In in I4/mmm | rev-vdW-DF2 | average volume per atom 26.8 Å3/atom [expt.: volume = 25.49 Å³/atom (diffraction)]
anglesite (PbSO4) in Pnma | PBE0 | high-frequency dielectric constant ε$_{∞}$ 3.27
PbCuAsS3 in Pmn21 | DFT (PBEsol) | unit-cell parameter a 7.582 Å | lattice parameter b 7.967 Å | unit-cell parameter c 8.699 Å [expt.: a = 7.636, b = 8.081, c = 8.747 Å (diffraction, on the paper's own axes)]
rock-salt ZrN in Fm-3m | PBE+D3 | bulk elastic modulus 264 GPa [expt.: bulk modulus = 216 GPa (single crystal, from measured single-crystal elastic constants)]
BeTe in F-43m | DFT (PBE) (remark: of the electrons alone, at long wavelengths) | index of refraction (n) 2.72 | linear birefringence 0.000 [expt.: refractive index = 2.65 (at 589 nm)]
Na$_{2}$Ti$_{2}$As$_{2}$O in I4/mmm | HSE06+D3 | formation enthalpy -1.41 eV atom⁻¹
Zr$_{2}$Ag in I4/mmm | r2SCAN+D3 | unit-cell parameter a 3.236 Å | unit-cell parameter c 11.983 Å [expt.: a = 3.246, c = 12.004 Å (MoSi2 type)]
Heusler Fe$_{2}$VSn | AM05 | formation enthalpy -0.08 eV atom⁻¹
scheelite CaWO$_{4}$ | r2SCAN0 (remark: the highest polar mode's) | frequency of the q = 0 transverse optical mode 818 1/cm
Cs$_{2}$Hg$_{6}$S$_{7}$ in P4$_{2}$nm | r2SCAN0 | theoretical E$_{g}$^dir 2.30 eV [expt.: band gap = 1.61 eV]
rock-salt SmTe in Fm-3m, 4f electrons in the valence | PBE+U | unit-cell parameter a 6.650 Å [expt.: a = 6.595 Å]
FePS$_{3}$ in C2/m | PBE+U | average volume per atom 23.5 Å3/atom [expt.: volume = 19.73 Å³/atom (diffraction)]
orthorhombic LuFeO$_{3}$ in Pnma | HSEsol (remark: in its own antiferromagnetic order) | net magnetization 0.00 μB per atom [expt.: saturation moment per atom = 0.0108 μB (orthoferrite, in a saturating field, weak ferromagnetic moment of canted antiferromagnet)]
AlB2-type VB2 in P6/mmm | DFT (PBEsol) | formation enthalpy -0.80 eV atom⁻¹ [expt.: formation enthalpy = -48.7 kcal/mol (298 K)]
Cs$_{2}$ZnSn$_{3}$Se$_{8}$ in P2$_{1}$2$_{1}$2$_{1}$ | r2SCAN meta-GGA | formation enthalpy -0.81 eV atom⁻¹
La$_{4}$Cu$_{6}$MnS$_{10}$ in P$\bar{1}$ | revTPSS | formation enthalpy -1.20 eV atom⁻¹
Rh$_{2}$S$_{3}$ in Pbcn | BEEF-vdW, with its ensemble's spread | formation enthalpy -0.45 eV atom⁻¹ [expt.: formation enthalpy = -262.47 kJ/mol (298 K)]
Ba$_{3}$ThSe$_{7}$ in Imm2 | B3LYP | theoretical E$_{g}$^dir 2.26 eV
calcite-type CdCO$_{3}$ | B3LYP | bulk elastic modulus 95 GPa [expt.: bulk modulus = 97 GPa]
LuRh$_{2}$ Laves phase | DFT-LDA | unit-cell parameter a 7.304 Å [expt.: a = 7.355 Å (diffraction)]
InI in Cmcm, structure from r2SCAN with the rVV10 vdW correction | r2SCAN+rVV10 with independent particles and HSE06's gap, where absorption reaches 1 per μm (remark: by direct transitions alone, 0.25 eV above the indirect gap) | theoretical optical (excitonic) gap 1.66 eV
half-Heusler TiPtSn in F-43m | vdW-DF-cx | unit-cell parameter a 6.163 Å [expt.: a = 6.16 Å (diffraction)]
Cs2W3O9(TeO3) in P63 | revPBE+D3, Reuss's bound, as under hydrostatic pressure | bulk elastic modulus 39 GPa
hcp Ru | HSE06+D3 | Debye temperature (Θ$_{D}$) 623 K [expt.: Debye temperature = 600 K (0 K)]
rhombohedral B$_{4}$C | AM05 | v$_{L}$ 13.6 km s⁻¹ | transverse speed of sound 8.28 km s⁻¹ | Debye temperature (Θ$_{D}$) 1396 K [expt.: longitudinal speed of sound = 13.49 km/s (ceramic, hot pressed, 99.5% dense, ultrasonic), transverse speed of sound = 8.84 km/s (ceramic, 298 K, ultrasonic), Debye temperature = 1300 K (rhombohedral)]
calcite-type FeBO$_{3}$ in R$\bar{3}$c | AM05 (remark: without LO-TO splitting) | highest-frequency Γ mode without LO–TO splitting 1174 1/cm
Mo5Ge3 in P63/mcm | SCAN | unit-cell parameter a 7.377 Å | unit-cell parameter c 5.099 Å
NaB$_{3}$O$_{5}$ in P2$_{1}$/c | r2SCAN0 | average volume per atom 10.9 Å3/atom [expt.: volume = 11.12 Å³/atom (diffraction)]
sulvanite (Cu$_{3}$VS$_{4}$) | PBE0 | formation enthalpy -0.74 eV atom⁻¹
goslarite (ZnSO$_{4}$·7H$_{2}$O) | r2SCAN+rVV10 | bulk elastic modulus 29 GPa
MnPd in Pm$\bar{3}$m | r2SCAN+D3 | Mn spin moment 4.09 Bohr magnetons [expt.: MnPd (P4/mmm): ordered moment = 4.4 μB (for Mn, neutron diffraction)]
zircon-type YCrO$_{4}$ | optB86b-vdW | net magnetization 0.17 μB per atom